{"formula": "Y4AsSb2Se", "sg": "P2/m, monoclinic", "xc": "r²SCAN", "Debye temperature (elastic) [K]": 313.8}
{"formula": "Y2S2Se", "sg": "Immm, orthorhombic", "xc": "PET-OMAD-S+D3(BJ) (machine-learned potential)", "Debye temperature (elastic) [K]": 281.3}
{"formula": "Ti-W-Co compound Ti4WCo", "sg": "Cmmm, orthorhombic", "xc": "r²SCAN", "Debye temperature (elastic) [K]": 334.5}
{"formula": "Ba4SrPbN2Bi2", "sg": "Cmmm, orthorhombic", "xc": "r²SCAN", "Debye temperature (elastic) [K]": 204.8}
{"formula": "ordered EuZnGe0.5Sn0.5", "sg": "P-6m2, hexagonal", "xc": "PBEsol", "Debye temperature (elastic) [K]": 256.4}
{"formula": "Mn-Cu compound MnCu3", "sg": "Pm-3m, cubic", "xc": "r²SCAN", "remark": "not the ground state", "Debye temperature (elastic) [K]": 341.3}
{"formula": "SrCaRu2O6", "sg": "C2/m", "xc": "PBEsol", "Debye temperature (elastic) [K]": 556.4}
{"formula": "Sr-Au-In compound SrAuIn", "sg": "Pnma, orthorhombic", "xc": "PBEsol", "Debye temperature (elastic) [K]": 176.3}
{"formula": "Li3LuAs2", "sg": "P-3m1", "xc": "HSE06", "Debye temperature (elastic) [K]": 383.2}
{"formula": "KLuO2", "sg": "P63/mmc", "xc": "PBEsol", "Debye temperature (elastic) [K]": 386.1}
{"formula": "zirconium oxide (Zr2O)", "sg": "P-3m1, trigonal", "xc": "PBEsol", "Debye temperature (elastic) [K]": 473.9}
{"formula": "Pt-Pd-Au-Ga compound PtPdAuGa", "sg": "P4mm, tetragonal", "xc": "HSE06", "Debye temperature (elastic) [K]": 239.2}
{"formula": "Cr-Co compound CrCo5", "sg": "Amm2, orthorhombic", "xc": "MACE-MPA-0 (machine-learned potential)", "Debye temperature (elastic) [K]": 502.1}
{"formula": "ordered In0.25Ga0.5Al0.25As", "sg": "P-42m, tetragonal", "xc": "r²SCAN", "Debye temperature (elastic) [K]": 324.8}
{"formula": "NiSi", "sg": "C2/m", "xc": "PBEsol", "Debye temperature (elastic) [K]": 566.5, "lab value": "NiSi (Pnma): Debye temperature = 497 K (single crystal, calorimetric, T^3 term of the low-temperature specific heat)"}
{"formula": "In7N2PAs4", "sg": "Imm2", "xc": "PET-OMAD-S+D3(BJ) (machine-learned potential)", "Debye temperature (elastic) [K]": 258.5}